Compound, Symmetry, System, Functional, Remark, Result, experiment
In₂SnSTe₂, P3m1, -, HSE, -, calculated bandgap 0.00 eV, -
Cd₃HgZn₂Se₆, P3m1, -, PET-OMat-S (machine-learned potential), -, stiffness matrix element C44 16.32 GPa; polycrystalline Poisson's ratio ν (Hill average) 0.329; aggregate compressional wave velocity V_P 3.530 km s⁻¹; v_t (polycrystal) 1.783 km s⁻¹; Debye temperature from elastic wave velocities 196.2 K, -
AcAg₂BSe₃S, P1, -, GGA-PBEsol, -, v_t (polycrystal) 1.865 km s⁻¹; Debye temperature from elastic wave velocities 224.6 K, -
Au3Li, Pm-3m, -, MACE-MPA-0 (machine-learned potential), without LO-TO splitting, highest Γ-point phonon frequency 255 cm-1, -
RhPt2Zn, Cmmm, -4.5% biaxial strain in the (001) plane, HSEsol, -, calculated bandgap 0.00 eV, -
CSi₃, R3m, -, MS-PBEl, -, V/N 14.8 Å³/atom, -
Mg₃Cd₂ZnSe₆, P4̄m2, -, r²SCAN, -, density ρ 4.372 g/cm^3; avg. NN distance r_NN 2.563 angstrom; lattice parameter a 4.214 angstrom; lattice parameter c 17.91 angstrom; mean distance between the selenium site and the 4 closest atoms 2.583 angstrom, -
CsRb₂MnO₄, I4̄, constrained to the CsRb₂ReO₄ lattice, HSE, -, avg. NN distance r_NN 2.159 angstrom; mean distance between the manganese site and the 4 closest atoms 1.684 angstrom, -
CdAl2, Fm-3m, -, vdW-DF, -, average DOS within approximately ±0.2 eV of the Fermi level 0.401 states/eV per atom; average v_F 10.79 10⁵ m/s; stiffness matrix element C11 37.10 GPa; stiffness matrix element C12 39.04 GPa; stiffness matrix element C44 2.04 GPa, -
Hg₄CdSe₄Te, Imm2, -, MACE-MPA-0 (machine-learned potential), -, V/N 32.2 Å³/atom, -
HfAl₂Mn₃, P4/mmm, -, r²SCAN, -, net spin moment 1.53 Bohr magnetons per atom, -
Cs6Au2IBr3, C2, -, WC, doubtful, hole eff. mass (directional harmonic avg.) 1.775 m_0, -
Sr3ZnGe3Si2, P-62m, -, PBEsol+D3(BJ), -, average DOS within approximately ±0.2 eV of the Fermi level 0.375 states/eV per atom, -
brownmillerite Sr₂In₂O₅, -, -, LMBJ, -, calculated minimum direct energy gap 2.897 eV, -
LiTlZrF6, P312, +1.5% biaxial strain in the (0001) plane, HSE, -, calculated bandgap 6.78 eV, -
LuHfGe₄, Pm, -, HSE, -, V/N 18.9 Å³/atom, -
MgCdSnS₃, P3m1, (112̄0) in-plane biaxial strain of +1%, PET-OMat-S (machine-learned potential), -, strain energy 1.355 meV atom⁻¹; ⟨σ_∥⟩ (tension positive) 1.052 GPa, -
TiCo₂Ge, Fm3̄m, (110) in-plane biaxial strain of +2%, SCAN, -, average DOS within approximately ±0.2 eV of the Fermi level 0.204 states/eV per atom; average v_F 4.448 10⁵ m/s; spin polarization near E_F 99.88 %; largest atomic spin magnetic moment 1.210 μB, -
LaTiAu₂Zn, I4̄m2, -, GGA-PBEsol, without LO-TO splitting, highest Γ-point phonon frequency 215 cm-1, -
La2PdCuGe2, P-6m2, +1.6% uniaxial strain along [1-100], r²SCAN, -, average transverse strain -0.528 %, -
MgZnSSe, P4̄m2, (001) in-plane biaxial strain of +3%, GGA-PBEsol, -, static dielectric constant 8.7, -
ScSnIO6, P312, -, GGA-PBEsol, doubtful, m_e* 0.91 m_0, -
Sr₂LuFeO₆, Fm3̄m, -, HSEsol, not the ground state, polycrystalline Poisson's ratio ν (Hill average) 0.277; aggregate compressional wave velocity V_P 6.508 km s⁻¹; v_t (polycrystal) 3.616 km s⁻¹; Debye temperature from elastic wave velocities 520.4 K, -
CuPS₃, P4₂/mnm, under an applied pressure of 4 GPa, LDA, -, V/N 17.6 Å³/atom, -
In4AlPAs4, Imm2, +3% uniaxial strain along [100], r²SCAN, -, wavenumber of the lowest-lying optical phonon at the Brillouin zone centre (negative if imaginary) 47.86 cm-1, -
CsSnH, Ama2, -, PET-OMAD-S (machine-learned potential), without LO-TO splitting, highest Γ-point phonon frequency 1489 cm-1, -
PbB₂SnO₆, R3̄, uniaxial [0001] strain of +3%, HSE, -, calculated minimum direct energy gap 5.636 eV, -
Co₈Al₃C, P422, -, AM05, -, net spin moment 0.67 Bohr magnetons per atom, -
PtCu, Pm-3m, -, HISS, -, average DOS within approximately ±0.2 eV of the Fermi level 0.462 states/eV per atom; average v_F 6.410 10⁵ m/s, -
SiP, R3̄m, -, r2SCAN+D3(BJ), -, V/N 20.2 Å³/atom, "SiP (Cmc21): volume = 20.64 Å³/atom (293 K, diffraction)"
Ni2Ga2Sn, P-3m1, -4.5% biaxial strain in the (0001) plane, LDA, -, V/N 13.9 Å³/atom, -
Rb2LiMoF6, Fm-3m, on the lattice of K2LiMoF6, HSE, without LO-TO splitting, highest Γ-point phonon frequency 546 cm-1, -